DFT results

We ran r2SCAN meta-GGA on Sr₆HoSc(BO₃)₆ in R3̄ and found that its enthalpy of formation is -3.2 eV/atom. We ran r2SCAN+rVV10 on BiRhS in P213 and found that its calculated band gap Eg is 0.6 eV. When ScTiRuIr in F-43m is calculated with r2SCAN, with independent particles, the extinction coefficient κ of the film at a wavelength of 365 nm is 3.16 and the index of refraction of the film at 365 nm is 3.60. We ran r2SCAN with independent particles and HSE06's gap, where absorption reaches 1 per μm on Ge₂SiH₂SeCl₂ in P2₁/c and found that its photon energy at which the absorption coefficient reaches 1 μm⁻¹ is 1.87 eV. We ran r2SCAN+U on CsCuO in I4/mmm (temperature: 300) and found that its phonon thermal conductivity κph in the direction where it is highest, from the Boltzmann equation with r2SCAN+U at room temperature is 1.32 W/m·K, its κl,avg (300 K, isotopically pure, BTE, r²SCAN+U) is 1.21 W/m·K, its Γ_4ph/Γ_total of heat-carrying phonons at room temperature (r2SCAN+U, BTE) is 14.0 %, its phonon mean free path at 50% cumulative lattice thermal conductivity at room temperature (BTE, r2SCAN+U) is 13.9 nm, its BTE-calculated LTC along the a axis at room temperature using r2SCAN+U is 1.15 W/m·K and its lattice thermal conductivity along the b axis at room temperature (BTE, r2SCAN+U) is 1.15 W/m·K. When Ni2BeGa in P4/mmm is calculated with r2SCAN meta-GGA, the enthalpy of formation is -0.4 eV/atom. When Sr₅Nb₄O₁₅ in P321 is calculated with r2SCAN meta-GGA, the mean atomic volume is 13 Å3/atom. When Sr5Nb4O15 (P-3c1) is measured, the volume is 13.30 Å³/atom (293 K, diffraction). We ran r2SCAN meta-GGA on the (112̄6) face of Pd₃B₂ in R3̄c and found that its surface formation energy is 1.5 J/m2. We ran Ziman's formula (on r2SCAN's electron-phonon coupling, with PBEsol's spin-orbit correction) on white tin (tin) and found that its (1/ρ)(dρ/dT) of the phonon-limited resistivity at room temperature in r2SCAN with any SOC correction is 0.342 % per K. We ran HSE06 hybrid DFT on MgHfS3 in R-3 (wavelength: 248) and found that its refractive index n at 248 nm from the HSE06 band structure is 2.29 and its birefringence Δn (λ = 248 nm, HSE06 bands) is 0.587. We ran DFT (PBEsol) on Co₂InP in Pmmn and found that its compression modulus is 156 GPa. When LiZn3 in P6/mmm is calculated with r2SCAN meta-GGA, the enthalpy of formation is 0.0 eV/atom. When La₁₄Ti₁₂O₄₅ in P1 is calculated with r2SCANh, the electronic contribution to the dielectric constant is 5.20, the frequency of the lowest Γ-point optical mode is 17 cm-1 and the highest zone-centre vibrational frequency including the LO shift is 813 cm-1. When GeAt₂ in P3̄m1 is calculated with r2SCAN+rVV10, the G-modulus is 11 GPa and the Young modulus is 27 GPa. We ran r2SCAN+U on pyrophanite (MnTiO3) in R-3 and found that its theoretical density is 4.59 g/cm^3 and its energy relative to the most stable decomposition products is -32 meV atom⁻¹. Experiment gives it a density of 4.54 g/cm³ (pyrophanite, specific gravity of mineral). We ran r2SCAN meta-GGA on VNiAs in Pnma and found that its total magnetic moment per atom is 0.0 μB/atom. When Cu₃In₉Se₁₄ in P1 is calculated with r2SCAN meta-GGA, the compression modulus is 28 GPa. We ran r2SCANh on Mg4ZnGe4Te9 in R3m and found that its total magnetic moment per atom is 0.0 μB/atom. When PbHg₃Ti₄O₁₂ in Im3̄ is calculated with Meep, on r2SCAN with the gap of HSE06, the flat-lens zone efficiency at λ = 633 nm is 74 %. We ran r2SCAN meta-GGA on LiZnP in F-43m and found that its enthalpy of formation is -0.7 eV/atom. When Cs3RbTe3S3 in P1 is calculated with r2SCAN+rVV10, the G-modulus is 9 GPa and the Young modulus is 23 GPa. We ran r2SCAN+rVV10 on CaSnN₂ in R3̄m and found that its theoretical density is 5.98 g/cm^3, its energy relative to the most stable decomposition products is -126 meV atom⁻¹ and its E_coh per atom is 4.50 eV/atom. We ran HSE06 hybrid DFT on Rb₉In₅As₈ in Ccce and found that its calculated band gap Eg is 1.2 eV. When NaInSn₃Ge₂ in P2₁2₁2 (temperature: 300) is calculated with DFT (PBEsol), the c-axis lattice thermal conductivity at room temperature (BTE, PBEsol) is 0.95 W/m·K.